Simulation summary

With DFT (PBEsol), we obtain for V3Co4Zn (space group R-3m) (constrained to the Ti3Co4Zn lattice) a density of electronic states g(E) within roughly 0.2 eV on either side of the Fermi level of 0.812 states/eV per atom, a spin polarisation in the vicinity of the Fermi level of 76.15 % and a largest local magnetic moment (spin contribution) of 1.196 Bohr magnetons. Calculations on molybdenum triboride (space group R-3m) (biaxially strained by +0.8% in the (0001) plane) with SCAN+rVV10 yield a density of electronic states g(E) within roughly 0.2 eV on either side of the Fermi level of 0.105 states/eV per atom, a strain energy of 2.173 meV per atom and a half-trace of the in-plane stress tensor (compression negative) of 4.865 GPa. Calculations on Sc2MnAuC (space group P4/mmm) (at 4 GPa) with HSE06 hybrid DFT (remark: not the ground state) yield a mean atomic volume of 16 A^3/atom. As measured, Ba2BiTaO6 (R-3) has a band gap of 3.2 eV (film, 40 nm, optical absorption). Calculations on rhombohedral double perovskite Ba2BiTaO6 (at a pressure of 20 GPa) with HSE06 hybrid DFT yield a calculated lowest direct bandgap of 3.181 eV. Calculations on Cs2SbO3F (space group I4mm) with r2SCAN meta-GGA (remark: doubtful: two programs disagree under PBEsol) yield a calculated lowest direct bandgap of 2.026 eV. Calculations on SbScF6 (space group R-3) with PET-MAD-S 1.6+D3(BJ) (machine-learned potential) (remark: doubtful: it relaxed to a cell whose proportions differ from the given one's by over 8%) yield a C44 of 34.36 GPa, a ν_H of 0.155, a longitudinal sound velocity v_l (polycrystalline) of 3.280 km/s, a shear sound speed (polycrystalline) of 2.095 km/s and a Debye characteristic temperature from elastic data of 276.5 K. Calculations on GaAl3P3Sb (space group Cm) with r2SCAN meta-GGA (remark: without LO-TO splitting) yield a highest phonon wavenumber at q = 0 (without LO–TO splitting) of 423 cm⁻¹. Calculations on La2PdCuAl4 (space group Amm2) with PET-MAD-S 1.6 (machine-learned potential) yield an incompressibility of 75 GPa. With DFT (PBEsol), we obtain for Fr2K2Br3Cl (space group Pm) an average electron effective mass of 0.35 m_0. Calculations on CdSnS2 (space group C2/m) (biaxially strained by -1.2% in the (001) plane) with DFT (PBEsol) yield a lowest zone-center optical phonon frequency (negative if imaginary) of 71.18 cm⁻¹. With DFT-LDA, we obtain for ordered Cs0.5K0.5HO (space group P1) (remark: doubtful: it includes the strain energy of another functional's geometry) an excess enthalpy over a mechanical mixture of Cmc21 KHO and Cmc21 CsHO of 27.99 meV per atom. Calculations on GaAlIn2PAs3 (space group Pmm2) with r2SCAN meta-GGA yield a mean atomic volume of 25 A^3/atom. Calculations on K2ScF5 (space group P4/mmm) with r2SCANh yield a mean atomic volume of 19 A^3/atom. With GFN1-xTB (tight binding), we obtain for ordered W0.75Mo0.25S1.25Se0.75 (space group P3m1) (under uniaxial strain of +1.6% in the [11-20] direction, other dimensions fixed) (remark: doubtful: it relaxed to a cell whose proportions differ from the given one's by over 8%; without LO-TO splitting) a highest phonon wavenumber at q = 0 (without LO–TO splitting) of 419 cm⁻¹. With HSE06 hybrid DFT, we obtain for AgNiGaAl (space group P4mm) a density of electronic states g(E) within roughly 0.2 eV on either side of the Fermi level of 0.182 states/eV per atom, an avg. Fermi velocity v_F of 12.51 10⁵ m/s, an arithmetic mean of the Voigt and Reuss shear moduli of 40.53 GPa, a polycrystalline Young's modulus (Hill) of 108.7 GPa, a C11 of 187.3 GPa and a C12 of 76.42 GPa. With DFT (PBEsol), we obtain for LaSc2NO2 (space group P-3m1) a density of electronic states g(E) within roughly 0.2 eV on either side of the Fermi level of 0.225 states/eV per atom, an arithmetic mean of the Voigt and Reuss shear moduli of 120.9 GPa, a polycrystalline Young's modulus (Hill) of 295.3 GPa, a C11 of 334.3 GPa, a C12 of 88.17 GPa and a C13 of 108.5 GPa.